Computed values

Formula  Symmetry  System  Functional  Remark  Atomic volume [Å3/atom]  measured
Mn3IrN  Pm-3m, no. 221  +0.5% biaxial strain in the (001) plane  GGA-PBE  doubtful  10.7  unstrained Mn3IrN (Pm-3m): volume 11.98 Å³/atom (diffraction)